DFT results

PBE run on CrHfW (Imma, No. 74) finished: average volume per atom = 16.6 Å^3/atom
optB88-vdW run on Sr3Ti2SnO9 (P4/mmm) finished: average volume per atom = 12.8 Å^3/atom
PBE+D3(BJ) run on AlB3As4 (Imm2) finished: average volume per atom = 19.3 Å^3/atom
PBE+D3(BJ) run on PtS2Se2Ti (P2/m, No. 10) finished: average volume per atom = 19.7 Å^3/atom
PET-OMat-S (machine-learned potential) run on AsFeMn (P-62m, No. 189), ε_biax = -2% in the (0001) plane finished: average volume per atom = 12.9 Å^3/atom [experimental value: unstrained AsFeMn (P-62m): volume = 13.38 Å³/atom (diffraction)]
PBE run on rhombohedral Sb (R-3m) finished: average volume per atom = 31.9 Å^3/atom [experimental value: volume = 29.99 Å³/atom (78 K, diffraction)]
LDA run on SbScSeTe2 (R3m, No. 160) finished: average volume per atom = 27.4 Å^3/atom
SevenNet-0 (machine-learned potential) run on PdTeSe (P21/c) (remark: doubtful: this method may have relaxed the cell to another structure than the given one) finished: average volume per atom = 22.7 Å^3/atom
PBE run on Cu2ZnSnS4 (I-42m), -2% uniaxial strain along [001] finished: average volume per atom = 20.4 Å^3/atom [experimental value: unstrained Cu2ZnSnS4 (I-4): volume = 20.02 Å³/atom (293 K, diffraction)]
SevenNet-l3i5 (machine-learned potential) run on TiWNi3Al3 (R3m) finished: average volume per atom = 13.4 Å^3/atom
rSCAN run on rocksalt BaTe (Fm-3m, No. 225) finished: average volume per atom = 44.3 Å^3/atom [experimental value: volume = 42.62 Å³/atom (diffraction)]
SevenNet-l3i5 (machine-learned potential) run on BiCl5Li2 (I4/m, No. 87) finished: average volume per atom = 26.1 Å^3/atom